PET-OMat-S (machine-learned potential) gives Ni4CuAl3 [P4/mmm] (remark: without LO-TO splitting) a highest phonon wavenumber at q = 0 (without LO–TO splitting) of 391 1/cm. HSE06@PBE predicts that ordered In₀.₅Ga₁.₅O₃ [Cm] has a calculated band gap of 2.87 eV. In the lab, In0.5Ga1.5O3 (alloy, monoclinic beta-Ga2O3 type (dominant), C2/m) shows a band gap of 4.55 eV (film). PBEsol gives CrSi₂ [P6₄22] (+2.4% uniaxial strain along [0001]) a cell volume per atom of 11.7 Å³/atom. In experiments on unstrained CrSi2 (P6422), the volume is 12.02 Å³/atom (diffraction). PET-OMat-S (machine-learned potential) gives Heusler MnRu₂Si [Fm3̄m] a cell volume per atom of 12.9 Å³/atom. PBE predicts that Ca₄BiNbS₈ [C2/m] has a bulk modulus B_0 of 43 GPa. MS2 predicts that Zn2SSe [R3m] has a calculated band gap of 2.00 eV. PBE gives CeGa₂Al₂ [I4/mmm] a magnetic moment per atom of 0.14 μB per atom. r2SCAN predicts that Tl₂CO₃ [P6₃/mcm] has a formation energy from the elements of -1.18 eV per atom. In the lab, Tl2CO3 (monoclinic, C2/m) shows a formation enthalpy of -699 kJ/mol (298 K).